Within LAK, AgSn2InTe4 (space group #10) ((100)-plane biaxial strain: +3%) is found to have a N(E) within ~0.2 eV of EF of 0.355 states/eV per atom.
Al2GaTe3 (space group C2/m) was studied in HSE06+D3, where its mean atomic volume equals 31.5 Å³/atom.
Within vdW-DF-C09, TaTiPtSe6 (space group #8) (P = 2 GPa) is found to have a calculated energy band gap of 0.00 eV.
mitrofanovite Pt3Te4 (space group R-3m) (at 1 GPa) was studied in SOGGA, where its mean atomic volume equals 22.4 Å³/atom. Experimentally, Pt3Te4 (R-3m) at ambient pressure has a volume of 23.21 Å³/atom (diffraction).
Ti4CrMoCo2 (space group P4/mmm) was studied in LAK, where its N(E) within ~0.2 eV of EF equals 0.724 states/eV per atom, its spin polarization around the Fermi energy equals -16.54 % and its largest local spin magnetic moment μ_spin equals 2.790 Bohr magnetons.
C4H6N2S2Ge (space group Pmmn) was studied in SevenNet-l3i5+D3(BJ) (machine-learned potential) (remark: doubtful: it relaxed to a cell whose proportions differ from the given one's by over 8%), where its E_f equals -0.06 eV/atom.
alpha-carbon monoxide (-2.4% [001] uniaxial strain) was studied in HSE06+D3, where its median energy of optical excitations equals 12.60 eV, its energy difference ΔE with respect to the unstrained lattice equals 0.251 meV atom⁻¹ and its σ (uniaxial, tension positive) equals 0.021 GPa.
Po3AsP (space group P2/c) (+0.75% biaxial strain in the (100) plane) was studied in DFT (LDA), where its calculated energy band gap equals 0.00 eV.
Within WC, Co3Ni (space group #187) (P = 4 GPa) is found to have a N(E) within ~0.2 eV of EF of 0.951 states/eV per atom, an average band velocity magnitude at EF of 3.059 10⁵ m/s, a spin polarization around the Fermi energy of -66.48 %, a largest local spin magnetic moment μ_spin of 1.630 Bohr magnetons and an atomic orbital magnetic moment (most magnetic element) of 0.077 Bohr magnetons.
Within PET-OMAD-S (machine-learned potential), La3RuPb (space group Pm-3m) is found to have a polycrystalline longitudinal sound velocity of 3.061 km s⁻¹, a shear sound speed (polycrystalline) of 1.417 km s⁻¹ and a ΘD (elastic) of 149.8 K.
InCrO2 (space group #12) ((010)-plane biaxial strain: -1.5%) was studied in DFT-PBEsol, where its mean atomic volume equals 12.2 Å³/atom.
Within DFT-PBEsol, ordered Hf0.5Ti0.5TaSi4 (space group #3) is found to have a N(E) within ~0.4 eV of EF of 0.269 states/eV per atom.